Calculated properties

YSc2AlInN5 (C2/m, #12) by PBEsol => average volume per atom 11.5 Å3/atom
KMgSbBr2Cl4 (C2) by PET-OMat-S (machine-learned potential) => average volume per atom 32.6 Å3/atom
Ag2CrGaF8 (Cmmm) by r2SCAN => average volume per atom 14.1 Å3/atom
HfO2 (C2/m, #12) by r2SCAN => average volume per atom 14.3 Å3/atom [experimental value: HfO2 (P21/c): volume 11.53 Å³/atom (diffraction)]
Ta8Rh2GaSn (P422) by r2SCAN => average volume per atom 17.6 Å3/atom
NaLi2Ba3SbBi2 (Amm2, #38) by MACE-MPA-0 (machine-learned potential) => average volume per atom 34.7 Å3/atom
TaNbN (P21/m, #11) by PET-OMAD-S (machine-learned potential) => average volume per atom 13.2 Å3/atom
SrPd2In (P63/mmc, #194) by PBEsol => average volume per atom 23.0 Å3/atom
γ-LiFeO2 by rigid-ion Morse (force field) => average volume per atom 8.4 Å3/atom
Y3Sc2 (R-3m) by r2SCAN => average volume per atom 29.8 Å3/atom
Co2AlSiGe2 (P-4m2) by PBEsol => average volume per atom 13.9 Å3/atom
YS2 (C2/m, #12) by PET-OMat-S (machine-learned potential) => average volume per atom 23.1 Å3/atom